First-principles data

According to SevenNet-0+D3(BJ) (machine-learned potential), strontium magnesium bismuth iodide (SrMgBiI) (R-3m) has a volume of 36 Å^3/atom.
At the r2SCAN+SOC level, ThSi2-type Si2Y shows a volume of 19 Å^3/atom. In the lab, Si2Y (P6/mmm) shows a volume of 17.71 Å³/atom (diffraction).
At the r²SCAN level, Cs3Rb2AuBi2 intermetallic (R-3m) shows a volume of 45 Å^3/atom.
At the HSE06+D3 level, dehydroxylated pyrophyllite (Al2Si4O11) (P-1) shows a volume of 13 Å^3/atom. As measured, it has a volume of 13.02 Å³/atom (diffraction).
According to PBEsol0, calcium silver bismuth antimonide (Ca4Ag4BiSb3) (Pm) has a volume of 25 Å^3/atom.
According to PET-OMat-S (machine-learned potential), FeCuIr4Al8 intermetallic (Pmmm) has a volume of 15 Å^3/atom.
At the r²SCAN level, ordered Ba0.5Ca0.5As (P-6m2) shows a volume of 32 Å^3/atom.
According to r²SCAN, ordered Mg0.4Cd0.4Hg0.2S0.2Se0.8 (Pm) has a volume of 27 Å^3/atom.